First-principles data

| Formula | Symmetry | System | Method | Remark | Result | measured |
|---|---|---|---|---|---|---|
| disodium selenate | Fddd, #70 | neutral V_Se defect, 28-atom cell, from the pure elements | r²SCAN+rVV10 | doubtful: it includes the strain energy of another functional's geometry | E_form 10.66 eV | - |
| Al2Cu3Ni3 | R-3m, #166 | (11-20) surface, 6.1 Å film | PBE | - | surface energy 1.62 J m-2 | - |
| Al2In2PAs2Sb | Pmm2 | - | MACE-MPA-0 (machine-learned potential) | - | polycrystalline longitudinal elastic wave velocity vl 4.664 km/s; polycrystalline shear wave velocity 2.463 km/s; θD from elastic constants 273.6 K | - |
| Zn2Mg2SiGeS8 | C2/m, #12 | - | MACE-MPA-0 (machine-learned potential) | - | cell volume per atom 19.5 Å3/atom | - |
| cubic BaF2 | Fm-3m | Cs substituting for Ba, 25% Cs | BLYP | - | calculated largest gap near EF 6.449 eV; calculated gap between the highest occupied and lowest unoccupied levels 0.000 eV | undoped BaF2 (Fm-3m): band gap = 10.6 eV (probably a direct gap, at 298 K, by two-photon absorption) |
| Nb2Hf3C2N3 | Imm2, #44 | - | PBEsol | - | electronic DOS in a window of about ±0.4 eV centered on the Fermi energy 0.358 states/eV per atom | - |
| Al3P2As | Imm2 | Sn substituting for Al (next to 2 As and 2 P), 1 in 15 | PBEsol | - | a-axis length 3.931 angstrom; lattice parameter b 11.84 angstrom; lattice constant c 5.536 angstrom; mean dopant–neighbour distance over the 4 closest atoms 2.568 angstrom; change in average atomic volume 1.104 % | - |
| SnPb3Se4 | Pm-3m | - | PBE | - | cell volume per atom 29.5 Å3/atom | - |
| W2CrMoO12 | Cm | - | rVV10 | doubtful | effective mass of electrons 2.99 m₀ | - |
| SiSSe | P3m1, #156 | sheet, 3 layers | r²SCAN+rVV10 | doubtful | conduction band minimum below the vacuum level 5.70 eV | - |
| ScInGa2O6 | P-3m1 | neutral Ga vacancy, 30-atom cell | PBEsol | - | average nearest-neighbor outward relaxation at the defect site 0.119 angstrom; greatest distance moved by any host atom 0.209 angstrom | - |
| vanadium trichloride | R-3, #148 | sheet, 1 layer | r²SCAN+rVV10 | - | conduction band minimum below the vacuum level 5.99 eV | - |
| rock-salt ZrN | Fm-3m | S substituting for N, 1 in 16 | PBEsol | - | energy of substitution 2.38 eV | - |
| Sc2InAlO6 | R3 | Cd substituting for Al, 1 in 4 | r2SCAN | - | a-axis length 5.286 angstrom; lattice constant c 14.19 angstrom; mean dopant–neighbour distance over the 6 closest atoms 2.220 angstrom; change in average atomic volume 3.288 % | - |
| ScZnAlO4 | R3m | - | LDA | - | min. optical phonon freq. at Γ (imag. as negative) 109.4 cm⁻¹ | - |
| manganous iodide | P-3m1, #164 | sheet, 1 layer | LDA | not the ground state | total magnetic moment per atom 1.67 μB per atom | - |
| rock salt manganous oxide | - | (001) surface, 13.3 Å film | PBEsol | not the ground state | total magnetic moment per atom 2.41 μB per atom | - |
| BC8 elemental silicon | - | Ga_Si defect, 1 in 32 | LDA | doubtful: it includes the strain energy of another functional's geometry | energy of substitution 0.28 eV | - |
| bismuth tellurium iodide | - | sheet, under +0.75% of biaxial strain in its plane | HSE06 | doubtful | conduction band minimum below the vacuum level 4.15 eV | - |
| NaCl-type yttrium monoarsenide | - | - | PBEsol | - | electronic DOS in a window of about ±0.4 eV centered on the Fermi energy 0.133 states/eV per atom; orientationally averaged unscreened plasma frequency 2.572 eV; ρ × λ (directional average) 54.50 10⁻¹⁶ Ω m² | - |
| Ge4SiC | P3m1, #156 | Al_Ge defect (site 4 of 4), 1 in 16 | LDA | - | electronic DOS in a window of about ±0.4 eV centered on the Fermi energy 0.155 states/eV per atom | - |
| SnSi5C6 | P3m1, #156 | P_Si defect (site 1 of 5), 1 in 15 | GFN1-xTB (tight binding) | - | calculated largest gap near EF 1.853 eV; calculated gap between the highest occupied and lowest unoccupied levels 0.000 eV | - |
| InSc3N4 | R-3m, #166 | (11-20) surface, 8.1 Å film | optB88-vdW | - | IP 4.05 eV | - |
| Ag2Li | P-3m1, #164 | (0001) surface, 13.7 Å film | PBEsol | - | workfunction 4.13 eV | - |